Simulation summary

compound; space group; experimental value; functional; V/N [Å^3/atom]
Ba3Bi3CrO3; P63/mmc; -; r2SCAN; 26.6
MnCl; R-3m; -; r2SCANh; 22.2
Ba2SrAg3Sb3; P6322; -; r2SCAN+rVV10; 30.2
Li2BaO2; P-3m1; -; r2SCAN; 13.8
Eu2(CN2)F2; I4/mmm; -; r2SCAN; 14.9
NbS2Cl2; C2/m; volume 21.75 Å³/atom (diffraction); r2SCAN+rVV10; 21.6
Ca2PbCl6; P-62m; -; r2SCAN+rVV10; 23.4
NaMn2CrO6; P63/mcm; -; r2SCAN+rVV10; 11.9
Li2CoTiO4; P2/m; -; r2SCAN+U; 9.1
Fe2CrO6; I4122; -; PBE; 35.8
NiRhF7; Imma; -; r2SCAN+U; 13.8
Pd3Pb2Se2; R-3m; -; r2SCAN; 21.7